First-principles data

According to GLLB-SC, GeSi2C3 in P63mc (-2.4% biaxial strain in the (11-20) plane, other dimensions held) has a calculated VBM–CBM gap of 2.90 eV.

According to DFT-PBEsol, GeHf2O6 in C222 has a calculated VBM–CBM gap of 4.43 eV.

According to GW (G0W0 from PBE), sodium yttrium fluoride (NaYF4) in R-3m (+1.5% uniaxial strain along [0001]) has a calculated VBM–CBM gap of 10.14 eV.

When CdTe (P63mc) is measured, the band gap is 1.47 eV (film, UV-Vis absorption). At the DFT-PBE level, hexagonal cadmium telluride (started as wurtzite) shows a calculated VBM–CBM gap of 0.62 eV.

Measurements on LiGaO2 (Pna21) find a band gap of 5.6 eV (powder, optical band gap). According to LAK, LiGaO2 in P4/mmm has a calculated VBM–CBM gap of 1.95 eV.

At the DFT-PBEsol level, LiBGeO4 in I-4 shows a calculated VBM–CBM gap of 4.63 eV.

At the DFT-PBEsol level, VTiO4 in Cmmm (on the lattice of TiNbO4) shows a calculated VBM–CBM gap of 0.00 eV.

According to DFT-HSE06, CuGaCr2Se6 in R3 has a calculated VBM–CBM gap of 0.00 eV.